DFT results

cubic CsTlI₃ (No. 221) / PBE / K0 13 GPa
NbP (Fm-3m) / PBE / cell volume per atom 16 Å³ per atom
Ti2HgC2 (P4mm), -0.75% uniaxial strain along [110] / PBEsol / DOS within ~0.2 eV of EF 0.281 states/eV per atom
orthorhombic CoNiCu₂ (No. 25), uniaxially strained by +1.5% along [001] / PBE / cell volume per atom 12 Å³ per atom
cubic AlPt₃ (No. 221) / AM05 / cell volume per atom 14 Å³ per atom
hexagonal V₄CP₂ (No. 189), uniaxially strained by -3% along [112̄0] / PBE / unit-cell parameter a 9.525 Å / length of lattice vector c 3.188 Å / ρ_calc 5.633 g/cm^3 / average distance from each atom to its closest neighbor 2.118 Å / d_min(C–first shell) 1.985 Å / maximum first-shell C–neighbour separation r_max 2.100 Å; vs experimental value: unstrained V4CP2 (P-62m): a = 9.567, c = 3.166 Å (X-ray diffraction)
L10 CoPt (No. 123), (001)-layered antiferromagnetic order / PBE / unit-cell parameter a 2.712 Å / length of lattice vector c 3.653 Å / ρ_calc 15.70 g/cm^3 / average distance from each atom to its closest neighbor 2.648 Å; vs experimental value: CoPt (P4/mmm): a = 2.691, c = 3.684 Å (diffraction); CoPt (phase not stated): density 15.7 g/cm³ (X-ray density)
orthorhombic V₃B₄ (No. 71), +1.6% biaxial strain parallel to (001), zero out-of-plane strain / LDA / DOS within ~0.2 eV of EF 0.409 states/eV per atom / E_strain 9.869 meV per atom / average in-plane stress (tensile positive) 11.47 GPa
monoclinic HfVO₄ (No. 4), spin-paired calculation / PBE / unit-cell parameter a 4.945 Å / unit-cell parameter b 5.048 Å / length of lattice vector c 5.085 Å / ρ_calc 7.792 g/cm^3 / average distance from each atom to its closest neighbor 1.978 Å
zinc-blende BeSe (No. 216) / GFN1-xTB (tight binding) / cell volume per atom 17 Å³ per atom
monoclinic ordered Si₀.₅Ge₀.₅ (No. 6) / PBE / calculated E_gap 0.3 eV; vs experimental value: Si0.5Ge0.5 (alloy, amorphous): optical gap 1.43 eV (film, hydrogenated a-Si,Ge:H, about 50 at.% Ge, magnetron sputtered, Tauc plot)
Au2CuInSn4 (P2/m), +2.25% uniaxial strain along [100] / r2SCAN / unit-cell parameter a 5.631 Å / unit-cell parameter b 4.307 Å / length of lattice vector c 7.900 Å / ρ_calc 9.157 g/cm^3 / average distance from each atom to its closest neighbor 2.766 Å / d_min(In–first shell) 2.815 Å
BaHfGe (P4/nmm) / PBE / cell volume per atom 34 Å³ per atom
YNi5 (P6/mmm), +3% biaxial strain in the (0001) plane / MACE-MPA-0 (machine-learned potential) / cell volume per atom 14 Å³ per atom; vs experimental value: unstrained YNi5 (P6/mmm): volume 13.65 Å³/atom (diffraction)
rhombohedral Ti₄C₃N (No. 166), -0.75% equibiaxial strain in (0001) / PBEsol / cell volume per atom 10 Å³ per atom
Ga5ScN6 (R3), on the lattice of Ga5AlN6 / GFN1-xTB (tight binding) (remark: without LO-TO splitting) / highest Γ-point phonon frequency 490 cm^-1
monoclinic TlNaH₂O₂ (No. 6) / mBJ (remark: doubtful) / reciprocal of the direction-averaged inverse hole effective mass 0.911 m0
Ag2InGaS4 (I-4), -2.4% uniaxial strain along [001], other dimensions held / PBE / average distance from each atom to its closest neighbor 2.388 Å / d_min(Ga–first shell) 2.303 Å / maximum first-shell Ga–neighbour separation r_max 2.303 Å
rock-salt RbCl / PBE / ρ_calc 2.671 g/cm^3 / average distance from each atom to its closest neighbor 3.350 Å / unit-cell parameter a 6.699 Å / mean bond length between the Rb site and its 6 nearest neighbours 3.350 Å; vs experimental value: density 2800 kg/m³ (cubic, 298 K), a = 6.581 Å (298 K)
orthorhombic Sn (No. 74), -4.5% biaxial strain parallel to (001), zero out-of-plane strain / LDA / DOS within ~0.2 eV of EF 0.395 states/eV per atom / mean Fermi velocity ⟨vF⟩ 13.74 10⁵ m/s
Hg2PBr (R-3m) / PBE / unit-cell parameter a 4.072 Å / length of lattice vector c 20.89 Å / ρ_calc 8.501 g/cm^3 / average distance from each atom to its closest neighbor 2.832 Å
rhombohedral ordered Cd₀.₂Zn₀.₈O (No. 160) / PBE / calculated minimum direct band gap 0.249 eV
W4GaSe8 (F-43m) / LDA (remark: doubtful: it includes the strain energy of another functional's geometry) / ΔHf -0.5 eV/atom
hexagonal CsSr₂AsCl₂ (No. 187) / PW91 / ΔHf -1.7 eV/atom